Computed values

DFT (PBEsol) predicts that Co2 In3 Ni1 [C2/m] (remark: without LO-TO splitting) has an ω_max(Γ) of 227 cm⁻¹. DFT (PBEsol) gives Cd1 O2 Zn1 [P4/mmm] (uniaxial [001] strain of +3.6%) (remark: without LO-TO splitting) an ω_max(Γ) of 427 cm⁻¹. DFT (PBEsol) predicts that Pd7 Ti1 [Fm-3m] ((001) biaxial strain, ε = +3%) (remark: without LO-TO splitting) has an ω_max(Γ) of 234 cm⁻¹. DFT (PBEsol) gives M'-gadolinium orthotantalate ((001) biaxial strain, ε = -2%) (remark: without LO-TO splitting) an ω_max(Γ) of 809 cm⁻¹. DFT (PBEsol) gives Bi1 O6 Sb1 Sr1 [P312] (uniaxial [11-20] strain of +3%) (remark: without LO-TO splitting) an ω_max(Γ) of 612 cm⁻¹. DFT (PBEsol) gives Ca1 O8 P2 Sn1 [C2/m] (remark: without LO-TO splitting) an ω_max(Γ) of 1191 cm⁻¹. Experimentally, unstrained GaP (zinc blende, F-43m) has a highest zone-centre phonon of 367 cm⁻¹ (Raman spectroscopy). DFT (PBEsol) predicts that 2H-gallium monophosphide ((11-20) biaxial strain, ε = +0.5%) (remark: without LO-TO splitting) has an ω_max(Γ) of 362 cm⁻¹. DFT (PBEsol) predicts that Li1 N1 O1 Zr1 [P-6m2] (remark: without LO-TO splitting) has an ω_max(Γ) of 580 cm⁻¹. DFT (PBEsol) predicts that As5 Ga5 In1 P1 [P3m1] (remark: without LO-TO splitting) has an ω_max(Γ) of 351 cm⁻¹. PET-MAD-S 1.6 (machine-learned potential) gives Al6 Nb2 Ni3 Rh1 [I4mm] (under an applied pressure of 5 GPa) (remark: without LO-TO splitting) an ω_max(Γ) of 386 cm⁻¹. In experiments on Sn (β-Sn, I41/amd), the highest zone-centre phonon is 126.6 cm⁻¹ (Γ5 mode, zero-pressure value of fit to pressure data, Raman spectroscopy). WC predicts that lonsdaleite-type elemental tin ((0001) biaxial strain, ε = -1%) (remark: without LO-TO splitting) has an ω_max(Γ) of 197 cm⁻¹. HSE06 hybrid DFT gives Cu1 Pt4 [I4/mmm] (remark: without LO-TO splitting) an ω_max(Γ) of 220 cm⁻¹.